Computed values

According to PET-OMat-S (machine-learned potential), tetragonal Ga2Te3 (I4_1md) has a volume per atom of 37.2 Å³/atom.

At the hybrid DFT (HSE06) level, CrAg3Se4 (P-43m) (remark: doubtful: the cell isn't fully relaxed) shows a volume per atom of 31.5 Å³/atom.

According to r2SCAN+D3(BJ), rhombohedral Se2Zr (R-3m) (-0.75% biaxial strain in the (0001) plane) has a volume per atom of 25.9 Å³/atom.

According to PET-OMat-S (machine-learned potential), NiRh5 (P-6m2) has a volume per atom of 13.7 Å³/atom.

According to DFT (PBEsol), CaPtPb2O6 (Cmmm) (+1.5% uniaxial strain along [100]) has a volume per atom of 14.2 Å³/atom.

According to DFT (PBEsol), Ag2InBO4 (I-4) has a volume per atom of 12.3 Å³/atom.

At the hybrid DFT (HSE06) level, D03-ordered AlFe3 shows a volume per atom of 12.7 Å³/atom.

According to DFT (r2SCAN), rhombohedral BaFSi (R-3m) has a volume per atom of 23.0 Å³/atom.

At the DFT (r2SCAN) level, monoclinic AsBaO8PZr (Cm) (-0.8% biaxial strain in the (001) plane) shows a volume per atom of 15.3 Å³/atom.

At the hybrid DFT (HSE06) level, Ge5C (P21) shows a volume per atom of 17.0 Å³/atom.

According to PET-OMat-S (machine-learned potential), tetragonal Ag4Au (I4/m) (at 10 GPa) has a volume per atom of 16.4 Å³/atom.

At the PET-OMat-S (machine-learned potential) level, W (Im-3m) (-0.5% uniaxial strain along [111]) shows a volume per atom of 16.1 Å³/atom. In the lab, unstrained W (Im-3m) shows a volume of 15.85 Å³/atom (diffraction).

According to DFT (r2SCAN), cubic Ca3Cl3P has a volume per atom of 26.3 Å³/atom. Experiment gives it a volume of 26.22 Å³/atom (diffraction).

According to GAM, trigonal Ag2MgPd3 (P-3m1) has a volume per atom of 17.2 Å³/atom.

According to r2SCAN+rVV10, orthorhombic ordered Mg0.5Zn0.5S0.75Te0.25 (Amm2) has a volume per atom of 23.1 Å³/atom.

At the PET-OMat-S (machine-learned potential) level, cubic Pb7Se8Sn (Fm-3m) shows a volume per atom of 29.8 Å³/atom.

According to DFT (r2SCAN), Ag2SiS3 (Imm2) has a volume per atom of 21.1 Å³/atom.

According to hybrid DFT (HSE06), tetragonal ordered ZnS0.25Se0.5Te0.25 (I-42m) has a volume per atom of 23.6 Å³/atom.

At the TM level, Pt2Si (Fm-3m) shows a volume per atom of 15.2 Å³/atom. In experiments on Pt2Si (I4/mmm), the volume is 15.49 Å³/atom (diffraction).

At the AM05+SOC level, cubic MoTa3 (Fm-3m) shows a volume per atom of 16.9 Å³/atom.

According to DFT-LDA, orthorhombic NiPt2Zn (Cmmm) has a volume per atom of 13.1 Å³/atom.

According to MS0, WIr (Cmmm) has a volume per atom of 14.7 Å³/atom. Measurements on WIr (Pmma) find a volume of 14.78 Å³/atom (diffraction).

At the MACE-MPA-0 (machine-learned potential) level, cubic CuTe4Zn3 (P-43m) (+2% biaxial strain in the (110) plane) shows a volume per atom of 29.9 Å³/atom.

At the DFT (PBEsol) level, rhombohedral ordered Zn0.25Cd0.75Te (R3m) shows a volume per atom of 32.6 Å³/atom.